DFT results

GeHgSTe (P4/mmm) by DFT (PBEsol) => formation energy -0.03 eV/atom
CrNiSe2 (#164), at 7.5 GPa by PET-OMat-S (machine-learned potential) => volume 15.4 Å³/atom
1T-titanium(IV) selenide, -1.6% biaxial strain in the (0001) plane by DFT-LDA (remark: without LO-TO splitting) => highest zone-center phonon 317 cm-1
Na2WSe4 (#189) by AM05 => calculated band gap 0.16 eV
wurtzite AlN (P63mc), at 9 GPa by CHGNet 0.3.0 (machine-learned potential) => volume 10.2 Å³/atom [observed: AlN (P63mc) at ambient pressure: volume 10.43 Å³/atom (diffraction)]
CdCoF4 (#65) by DFT (PBEsol) (remark: without LO-TO splitting) => highest zone-center phonon 479 cm-1
CoAg2Al (#156) by PET-OMat-S (machine-learned potential) (remark: without LO-TO splitting) => highest zone-center phonon 314 cm-1
TiV2NbO8 (#65), -1% biaxial strain in the (001) plane by DFT (PBEsol) => volume 10.3 Å³/atom
WMo3S8 (#44), -2% uniaxial strain along [001] by r2SCAN+D3(BJ) => energy relative to the unstrained cell 5.212 meV/atom, uniaxial stress, positive in tension -4.655 GPa
In2TeS (#166) by DFT-LDA => density of states within about 0.2 eV of the Fermi level 0.507 states/eV per atom, mean Fermi velocity 7.114 10⁵ m/s
In8WSSe6 (P3m1), at 1.5 GPa by r2SCAN+rVV10 => calculated band gap 0.00 eV
MgCd3Zn3Se7 (R3m), +1.5% biaxial strain in the (0001) plane by DFT-LDA => hole mass (harmonic mean over directions) 0.245 m_e, energy relative to the unstrained cell 3.428 meV/atom, mean in-plane stress, positive in tension 1.446 GPa
W2RuAl5 (#123) by revTPSS => density of states within about 0.2 eV of the Fermi level 0.559 states/eV per atom
BaCo2Bi2O (#123) by DFT (PBE) => magnetic moment 0.56 μB/atom
AlGa3N4 (#156), -0.75% uniaxial strain along [11-20] by GFN1-xTB (tight binding) => energy relative to the unstrained cell 0.325 meV/atom, uniaxial stress, positive in tension -1.088 GPa
TaNb2CN2 (P3m1), +0.5% biaxial strain in the (0001) plane by DFT (PBEsol) => strain normal to the (0001) plane -0.160 %